First-principles data

When Ta2ZrC3 [Cmcm] is calculated with PBEsol, the crystal density is 11.79 g/cm^3, the mean nearest-neighbour distance is 2.225 Å, the length of lattice vector a is 4.511 Å, the cell parameter along the b axis is 13.53 Å, the unit cell dimension c is 4.514 Å and the mean Zr-site bond distance (CN = 6) is 2.269 Å. When γ-Si3N4 [Fd-3m] (at 20 GPa) is calculated with PBE, the crystal density is 4.192 g/cm^3, the mean nearest-neighbour distance is 1.778 Å and the minimum pair distance r_min around Si sites is 1.747 Å. Experimentally, Si3N4 (γ, Fd-3m) at ambient pressure has a density of 3.93 g/cm³ (powder, X-ray density, X-ray diffraction). When WVCO [R3m] is calculated with PBE, the crystal density is 10.25 g/cm^3, the mean nearest-neighbour distance is 2.074 Å, the length of lattice vector a is 3.080 Å, the unit cell dimension c is 15.54 Å and the mean O-site bond distance (CN = 6) is 2.385 Å. When GeWO5 [I4mm] is calculated with PBE, the crystal density is 4.817 g/cm^3, the mean nearest-neighbour distance is 1.824 Å, the length of lattice vector a is 5.104 Å, the unit cell dimension c is 8.904 Å and the mean Ge-site bond distance (CN = 5) is 1.830 Å. When Zr2C [R-3m] is calculated with PBEsol, the crystal density is 6.412 g/cm^3, the mean nearest-neighbour distance is 2.280 Å, the length of lattice vector a is 3.303 Å, the unit cell dimension c is 15.99 Å and the mean Zr-site bond distance (CN = 3) is 2.280 Å. When SbSe2F [Amm2] is calculated with PBEsol, the crystal density is 3.724 g/cm^3, the mean nearest-neighbour distance is 2.363 Å, the length of lattice vector a is 4.327 Å, the cell parameter along the b axis is 9.638 Å, the unit cell dimension c is 12.78 Å and the mean distance between the Sb site and its first-shell neighbors is 2.429 Å. We ran PBEsol on PtCu2O2 [C2/c] and found that its crystal density is 9.677 g/cm^3, its mean nearest-neighbour distance is 1.854 Å, its length of lattice vector a is 6.254 Å, its cell parameter along the b axis is 8.505 Å, its unit cell dimension c is 5.438 Å and its interaxial angle β in the conventional cell is 122.8 degrees. When In3NAs2 [Imm2] is calculated with PBEsol, the crystal density is 6.062 g/cm^3, the mean nearest-neighbour distance is 2.329 Å, the length of lattice vector a is 4.028 Å, the cell parameter along the b axis is 12.23 Å, the unit cell dimension c is 5.653 Å and the mean N-site bond distance (CN = 4) is 2.223 Å. When LiAgMn2O4 [P2/m] (spins alternating (100) planes) is calculated with PBE, the crystal density is 5.354 g/cm^3 and the mean nearest-neighbour distance is 2.003 Å. We ran PBE on BiPb [P4/mmm] (-3% biaxial strain in the (110) plane) and found that its crystal density is 10.77 g/cm^3. We ran PBEsol on TiMoS4 [P-4m2] and found that its crystal density is 4.401 g/cm^3, its mean nearest-neighbour distance is 2.431 Å, its length of lattice vector a is 4.148 Å, its unit cell dimension c is 5.965 Å and its mean Mo-site bond distance (CN = 4) is 2.423 Å. We ran PBE on Cd2MgS3 [I-4m2] and found that its crystal density is 3.819 g/cm^3, its mean nearest-neighbour distance is 2.518 Å, its length of lattice vector a is 4.145 Å, its unit cell dimension c is 17.48 Å and its mean S-site bond distance (CN = 4) is 2.534 Å. When HfTaSi2O8 [C2/m] is calculated with PBE+D3(BJ), the crystal density is 6.057 g/cm^3, the mean nearest-neighbour distance is 1.780 Å, the cell parameter along the b axis is 2.918 Å, the unit cell dimension c is 6.963 Å, the interaxial angle β in the conventional cell is 91.33 degrees and the mean Ta-site bond distance (CN = 6) is 2.035 Å. We ran PBEsol on TiNbSi2 [R-3m] and found that its crystal density is 5.037 g/cm^3, its mean nearest-neighbour distance is 2.522 Å, its length of lattice vector a is 3.564 Å, its unit cell dimension c is 17.71 Å and its mean Si-site bond distance (CN = 6) is 2.532 Å. When MnVBa3O8 [R3m] is calculated with PBEsol, the crystal density is 5.311 g/cm^3, the mean nearest-neighbour distance is 1.922 Å, the length of lattice vector a is 5.722 Å, the unit cell dimension c is 21.36 Å and the mean distance between the Ba site and its first-shell neighbors is 2.829 Å. We ran PBEsol on NbZrO4 [P4/mmm] and found that its crystal density is 6.567 g/cm^3, its mean nearest-neighbour distance is 2.157 Å, its length of lattice vector a is 3.552 Å, its unit cell dimension c is 4.972 Å and its mean Nb-site bond distance (CN = 8) is 2.151 Å. When Cr2AgTe4 [Fd-3m] (+1% biaxial strain in the (001) plane) is calculated with PBEsol, the crystal density is 6.645 g/cm^3, the mean nearest-neighbour distance is 2.688 Å, the shortest bond length from Te to its first coordination sphere is 2.687 Å, the longest Te–neighbour distance in the first coordination sphere is 2.696 Å and the strain perpendicular to the (001) plane is -1.315 %. When CuAu-ordered AlGaAs2 is calculated with PBE, the crystal density is 4.325 g/cm^3, the mean nearest-neighbour distance is 2.484 Å, the length of lattice vector a is 4.065 Å, the unit cell dimension c is 5.728 Å and the mean As-site bond distance (CN = 4) is 2.486 Å. We ran r2SCAN on BiAs [R3m] and found that its crystal density is 8.221 g/cm^3, its mean nearest-neighbour distance is 2.818 Å, its length of lattice vector a is 4.193 Å, its unit cell dimension c is 11.30 Å and its mean Bi-site bond distance (CN = 3) is 2.818 Å. We ran PBEsol on Ba2Zr2Ge3O12 [R-3] and found that its crystal density is 6.258 g/cm^3, its mean nearest-neighbour distance is 1.972 Å, its length of lattice vector a is 5.339 Å, its unit cell dimension c is 27.96 Å and its mean distance between the Ge site and its first-shell neighbors is 1.882 Å. When Be3ZnSe4 [P3m1] is calculated with PBEsol, the crystal density is 4.638 g/cm^3, the mean nearest-neighbour distance is 2.249 Å, the length of lattice vector a is 3.707 Å, the unit cell dimension c is 12.28 Å and the mean Be-site bond distance (CN = 4) is 2.251 Å. When GaBi [P4/mmm] is calculated with PBE, the crystal density is 8.660 g/cm^3, the mean nearest-neighbour distance is 3.335 Å, the length of lattice vector a is 3.400 Å, the unit cell dimension c is 4.622 Å and the mean Bi-site bond distance (CN = 12) is 3.357 Å. When AlNi4Si [P-6m2] is calculated with PBE, the crystal density is 7.078 g/cm^3, the mean nearest-neighbour distance is 2.349 Å, the length of lattice vector a is 3.973 Å, the unit cell dimension c is 4.974 Å and the mean Al-site bond distance (CN = 11) is 2.505 Å. We ran LDA on FeO [Fm-3m] (-2% biaxial strain in the (001) plane) and found that its crystal density is 6.593 g/cm^3, its mean nearest-neighbour distance is 2.046 Å, its shortest bond length from O to its first coordination sphere is 2.046 Å, its longest O–neighbour distance in the first coordination sphere is 2.160 Å and its strain perpendicular to the (001) plane is 3.462 %. Experiment gives unstrained FeO (wüstite, NaCl type, Fm-3m) a density of 5.7 g/cm³ (iron-deficient Fe1-xO). When CsCl-type CoSi [Pm-3m] is calculated with PBEsol, the crystal density is 6.855 g/cm^3, the mean nearest-neighbour distance is 2.392 Å, the length of lattice vector a is 2.762 Å and the minimum pair distance r_min around Co sites is 2.392 Å. Experimentally, CoSi (B20, P213) has a density of 6.5 g/cm³. We ran PBE on WMn2Sn [Fm-3m] (+3.6% biaxial strain in the (001) plane) and found that its crystal density is 11.60 g/cm^3, its mean nearest-neighbour distance is 2.679 Å, its shortest bond length from Mn to its first coordination sphere is 2.679 Å, its longest Mn–neighbour distance in the first coordination sphere is 2.679 Å and its strain perpendicular to the (001) plane is -2.671 %. We ran PBE on GaAlO3 [R3c] and found that its crystal density is 5.120 g/cm^3, its mean nearest-neighbour distance is 1.901 Å, its length of lattice vector a is 4.937 Å, its unit cell dimension c is 13.34 Å and its mean Al-site bond distance (CN = 6) is 1.941 Å. When rutile WO2 [P42/mnm] is calculated with PBE, the crystal density is 10.57 g/cm^3, the mean nearest-neighbour distance is 1.984 Å, the length of lattice vector a is 5.004 Å, the unit cell dimension c is 2.708 Å and the mean W-site bond distance (CN = 6) is 2.036 Å. When WO2 (P21/c) is measured, the density is 10.8 g/cm³. We ran PBEsol on Sn2CGe [P-4m2] and found that its crystal density is 6.176 g/cm^3, its mean nearest-neighbour distance is 2.351 Å, its length of lattice vector a is 3.910 Å, its unit cell dimension c is 5.665 Å and its mean Sn-site bond distance (CN = 2) is 2.280 Å. When SiGe3 [P63mc] is calculated with PBEsol, the crystal density is 4.652 g/cm^3, the mean nearest-neighbour distance is 2.407 Å, the length of lattice vector a is 3.954 Å, the unit cell dimension c is 12.97 Å and the mean Si-site bond distance (CN = 4) is 2.407 Å. We ran PBEsol on delafossite InAgO2 [R-3m] and found that its crystal density is 7.213 g/cm^3, its mean nearest-neighbour distance is 2.090 Å, its length of lattice vector a is 3.286 Å, its unit cell dimension c is 18.82 Å and its mean Ag-site bond distance (CN = 2) is 2.059 Å. In the lab, it shows a = 3.277, c = 18.887 Å (3-layer polytype, powder XRD). We ran PBEsol on InGa3Al2P2As4 [P1] (P1 order with 43% unlike pairs) and found that its crystal density is 4.511 g/cm^3, its mean nearest-neighbour distance is 2.412 Å, its length of lattice vector a is 6.939 Å, its cell parameter along the b axis is 8.015 Å and its unit cell dimension c is 10.58 Å.